Simulation summary

MACE-MPA-0 (machine-learned potential) predicts that Mn<sub>6</sub>IrPt [P-6m2, #187] has a volume per atom of 12 Å³ per atom. GFN1-xTB (tight binding) gives GaB<sub>5</sub>N<sub>4</sub>P<sub>2</sub> [Amm2, #38] (P = 1 GPa) a volume per atom of 12 Å³ per atom. PET-OMAD-S (machine-learned potential) predicts that InBP<sub>2</sub> [R3m, #160] (under biaxial strain of -3.6% in the (0001) plane) has a volume per atom of 17 Å³ per atom. GGA-PBE predicts that VSi<sub>5</sub>C<sub>6</sub> [P-4m2, #115] (P = 7.5 GPa) has a volume per atom of 10 Å³ per atom. PBE+D3(BJ) gives ordered W<sub>0.5</sub>Mo<sub>0.5</sub>S<sub>1.5</sub>Te<sub>0.5</sub> [P3m1, #156] a volume per atom of 19 Å³ per atom. LAK predicts that Cs2CdSeSO6 [R3m] (at 3 GPa) has a volume per atom of 18 Å³ per atom. MACE-MPA-0 (machine-learned potential) predicts that SnSi<sub>3</sub>CGe<sub>3</sub> [Cm, #8] (under biaxial strain of -0.75% in the (001) plane) has a volume per atom of 20 Å³ per atom. GGA-PBEsol gives Al [Fm-3m, #225] a volume per atom of 16 Å³ per atom. Experiment gives it a volume of 16.60 Å³/atom (diffraction). GGA-PBE predicts that Cd<sub>3</sub>Cu<sub>3</sub>P<sub>4</sub> [P-42m, #111] (P = 2 GPa) has a volume per atom of 19 Å³ per atom. CHGNet 0.3.0 (machine-learned potential) gives B2 TlBr a volume per atom of 33 Å³ per atom. Experiment gives it a volume of 31.52 Å³/atom (diffraction). MACE-MPA-0 (machine-learned potential) gives CoNi<sub>2</sub>Cu<sub>4</sub> [Imm2, #44] a volume per atom of 12 Å³ per atom. GGA-PBE predicts that Cs<sub>2</sub>NaAuCl<sub>6</sub> [I4/mmm, #139] (under biaxial strain of +1.2% in the (110) plane) has a volume per atom of 33 Å³ per atom.